Calculated properties

Formula; Space group; Case; measured; Theory; Remark; Result
Ge8S2Se3Te3; Pm; neutral Te interstitial, 32-atom cell, from the pure elements; -; DFT (LDA); doubtful: it includes the strain energy of another functional's geometry; ΔEf 0.79 eV
ordered Sn0.0625Si0.25Ge0.6875; Pm, #6; -; -; DFT (LDA); doubtful: the gap is so narrow that the bands may be crossed or inverted; calculated VBM–CBM gap 0.08 eV
IrSi2; Fm-3m, #225; (111) surface plane, 16.4 Å thick layer; -; DFT-r2SCAN; -; "average nearest-neighbour interatomic distance 2.434 angstrom; distance between the top and bottom atomic planes of the slab 14.42 angstrom; min. internuclear distance 2.413 angstrom"
epsilon-SnAg3; -; (100) surface plane, 9.6 Å thick layer; -; MACE-MPA-0 (machine-learned potential); -; surface energy 0.58 J m⁻²
CoCuSi2; Pmn21; (010) surface, 10.4 Å film; -; rSCAN; -; DOS within ~0.2 eV of EF 0.358 states/eV per atom
PtSeTe; P-3m1, #164; Rh substituting for Pt (next to 6 Te), site fraction 1/8; -; DFT-PBE; -; "cell parameter a 3.939 angstrom; lattice constant c 10.47 angstrom; average distance from the impurity site to the 6 nearest atoms 2.646 angstrom; volume change per atom -0.503 %"
VTiO4; Cmmm, #65; neutral Ti antisite on the vanadium site, in-plane biaxial strain of +1%, (001)-oriented ({001} in the tetragonal setting), supercell size 24 atoms; -; DFT-PBE; -; "average outward displacement of the defect's nearest neighbors 0.028 angstrom; largest displacement magnitude among host-lattice atoms 0.048 angstrom"
SnSi2CGe2; Imm2; (010) surface, 3.9 Å film; -; PBEsol+D3(BJ); -; electron work function 4.47 eV
RuNbO4; Cmmm; neutral O vacancy (next to 1 Nb and 2 Ru), 24-atom cell, from the pure elements; -; MACE-MPA-0 (machine-learned potential); -; ΔEf 3.68 eV
SnHfSe4; Pc, #7; -; -; DFT-PBEsol; -; calculated VBM–CBM gap 0.00 eV
ordered CdS0.5Te0.5; R3m, #160; (11-20) surface plane, 6.7 Å thick layer; -; rSCAN; -; ionization potential (IP) 5.84 eV
ordered InGa0.5Al0.5O3; P-6m2, #187; neutral O-site vacancy (next to 3 Ga), 30 atoms per supercell, pure elements as reference; -; DFT-PBEsol; -; ΔEf 4.32 eV
ordered Hf0.5Zr0.5S2; P-3m1, #164; Se substituting for S (next to 3 Hf), site fraction 1/16; -; r²SCAN+D3(BJ); -; substitution energy E_sub 0.50 eV
Ta; -; (110) surface slab, thickness ~14 Å, Ti replacing the outermost Ta atoms; -; DFT-r2SCAN; doubtful; electron work function 3.91 eV
ordered In0.5Al0.5P0.5As0.5; R3m, #160; biaxially strained by -1.5% in the ordered crystal's own (0001) plane; -; DFT-PBEsol; -; "cell parameter a 4.014 angstrom; lattice constant c 20.25 angstrom"
4H-Ge; P63/mmc; neutral Ge interstitial, 32-atom cell; -; DFT-PBE; doubtful: the moment doesn't fit the electron count, so bands are partly filled on this k-mesh; "total spin magnetic moment of the cell 0.662 μB; highest spin magnetic moment among all atomic sites 0.053 μB"
CrCuBr4; P2/m, #10; Te substituting for Br (next to 1 Cr and 2 Cu), site fraction 1/16; -; DFT-r2SCAN; -; "DOS within ~0.4 eV of EF 0.451 states/eV per atom; spin polarization P close to the Fermi level 81.07 %; total spin magnetic moment of the cell 11 μB; highest spin magnetic moment among all atomic sites 3.118 μB"
AgLiS; Cmcm; (100) surface, 9.0 Å film; -; DFT-PBE; -; conduction band minimum below the vacuum level 3.44 eV
CrCuS2; R3m, #160; neutral Cu antisite on the Cr site, 28-atom simulation cell; -; DFT-r2SCAN; -; "average outward displacement of the defect's nearest neighbors 0.026 angstrom; largest displacement magnitude among host-lattice atoms 0.167 angstrom"
Ru; Cmcm; -; Ru (P63/mmc): volume 13.55 Å³/atom (diffraction); MACE-MPA-0 (machine-learned potential); -; cell volume per atom 13.9 Å3/atom
ScAlN2; P3m1; (11-20) surface, 5.0 Å film; -; DFT-HSE06; -; ionization potential (IP) 4.95 eV
Ti2FeS4; C2/m, #12; -; -; DFT-PBE; -; DOS within ~0.2 eV of EF 0.651 states/eV per atom
beta-Sn; I41/amd; (100) surface, 8.9 Å film; Sn (I41/amd): mean surface energy 0.685 J/m² (at the melting point); DFT-PBE; -; surface energy 0.39 J m⁻²
Ga4AlAs5; R3m; -; -; DFT-PBEsol; -; "cell parameter a 4.023 angstrom; lattice constant c 49.26 angstrom"
WZrPdS6; Cm, #8; Cl substituting for S (site 3 of 6), site fraction 1/18; -; MACE-MPA-0 (machine-learned potential); doubtful: it includes the strain energy of another functional's geometry; substitution energy E_sub -1.03 eV
Ga2Al2SbAs3; R3m; -; -; DFT-PBE; doubtful; formation energy from the elements -0.30 eV per atom
SnSSe; P63mc, #186; two-dimensional crystal, 1-layer; -; HSE06@PBE; -; calculated lowest direct band-gap energy E_dir 2.169 eV
ordered Hf0.5Ti0.5O2; I-4m2, #119; (100) surface plane, 7.8 Å thick layer; -; DFT-HSE06; -; conduction band minimum below the vacuum level 3.38 eV
ordered SrHf0.5Ti0.5O3; I4/m, #87; (100) surface plane, 8.3 Å thick layer; -; DFT (LDA); -; ionization potential (IP) 6.46 eV
GeSi3C3Sn; P3m1, #156; -; -; DFT-PBEsol; -; formation energy from the elements 0.38 eV per atom
Cu2Ni5Co; Pm, #6; -; -; DFT-PBE; doubtful: it includes the strain energy of another functional's geometry; formation energy from the elements 0.05 eV per atom
B3 MgO; -; In substituting for Mg, site fraction 1/16; -; DFT-PBE; -; "cell parameter a 4.651 angstrom; average distance from the impurity site to the 4 nearest atoms 2.169 angstrom; volume change per atom 2.872 %"